Calculated properties

Crystal & Symmetry & System & Theory & Remark & Ionization potential [eV] & lab value \\
\hline
trigonal Cl2 Cu1 Li1(11$\bar{2}$0) & P3m1 & 5.8 Å slab & PBEsol+D3(BJ) & - & 4.73 & - \\
zinc-blende CuCl(1 1 0) & - & 5.6 Å slab & LDA & - & 5.59 & - \\
c-BP(1 1 0) & - & 20.9 Å slab & HSE06@PBE & - & 5.89 & - \\
4H-GaSe & - & freestanding sheet, 3 layers thick & r²SCAN+D3(BJ) & - & 5.55 & GaSe (P-6m2): ionisation energy 5.4 eV (ultraviolet photoemission in ultrahigh vacuum) \\
rhombohedral Al1 H3(11$\bar{2}$0) & R$\bar{3}$c & 9.0 Å slab & PBE0@PBE & - & 7.67 & - \\
Ga2 In4 S1 Se5 & - & freestanding sheet & GGA-PBE & doubtful & 5.98 & - \\
Si2GeN4 & P21/m & (010) surface, 4.5 Å film & PBE+D3 & - & 5.94 & - \\
3R-MoSSe & - & freestanding sheet, 2 layers thick & rev-vdW-DF2 & doubtful & 4.72 & - \\
tetragonal SrHfO3 & I4/mcm & (100) surface, 5.7 Å film & GGA-PBE & - & 5.35 & - \\
rhombohedral Al2 N1 P1(11$\bar{2}$0) & R3m & 6.9 Å slab & HSE & - & 5.75 & - \\
gamma-TaNO(1 1 0) & - & 3.7 Å slab & LDA & - & 6.50 & - \\
Hf1 S2 & - & freestanding sheet & GGA-PBE & - & 6.31 & - \\
monoclinic GaAlO$_{3}$(1 0 0) & - & 17.7 Å slab & vdW-DF & - & 7.03 & - \\
InGaAlAs3 & P3m1 & (11-20) surface, 4.1 Å film & GGA-PBE & - & 5.23 & - \\
GeC & - & neutral C vacancy in a sheet, 32-atom cell & GGA-PBE & doubtful & 4.37 & - \\
monoclinic Cu2 S3 Sn1(0 1 0) & Cc & 11.4 Å slab & GGA-PBEsol & - & 4.92 & Cu2 S3 Sn1 (Cc): ionisation energy 5.18 eV (powder, photoemission yield spectroscopy) \\
GaAlN2 & Cm & (010) surface, 6.3 Å film & HSE06@PBE & - & 6.77 & - \\
monoclinic HfO$_{2}$(0 0 1) & P2$_{1}$/c & 10.6 Å slab & LDA & - & 7.55 & - \\
orthorhombic Ge1 Si3 Sn2(1 0 0) & Imm2 & slab thickness 4.1 Å, H-passivated & LDA & - & 4.77 & - \\
zinc-blende AlP(1 1 0) & F$\bar{4}$3m & 9.7 Å slab & r²SCAN & - & 5.97 & - \\
hexagonal Au1 Ge1 Y1(11$\bar{2}$0) & P6$_{3}$mc & 8.9 Å slab & GGA-PBE & - & 3.80 & - \\
alpha-NaS & P-62m & (10-10) surface, 11.0 Å film & GGA-PBEsol & - & 3.68 & - \\
Bi1 Sb3 Se4 Te2 & - & freestanding sheet & LAK & doubtful & 6.01 & - \\
SnSi3 & R3m & (11-20) surface, 8.1 Å film, hydrogen-capped & RPBE & - & 4.62 & - \\
monoclinic ordered Ga$_{0.4}$Al$_{0.6}$P(0 1 0) & Cm & 7.7 Å slab & r²SCAN & - & 5.87 & - \\
cubic CsO$_{4}$Cl(0 0 1) & - & 12.1 Å slab & LDA & - & 7.27 & - \\
1T-SnSe$_{2}$ & - & freestanding sheet, 2 layers thick & PBEsol+D3(BJ) & - & 5.96 & - \\
Cd2SnO4 & Pbam & (010) surface, 14.9 Å film & r²SCAN & - & 6.05 & - \\
Cl6 Ge1 Zn1 & - & freestanding sheet & GGA-PBEsol & - & 7.75 & - \\
Pt1 S1 Se2 Sn1 Te1 & - & neutral Se antisite on the Pt site in a sheet, 36 atoms per supercell & GGA-PBEsol & doubtful & 5.47 & - \\
In2SSe2 & Cm & sheet, 1 layer & PBE+D3(BJ) & doubtful & 6.22 & - \\
rhombohedral LaAlO3 & R-3c & (11-20) surface, 5.4 Å film & r²SCAN & - & 5.92 & - \\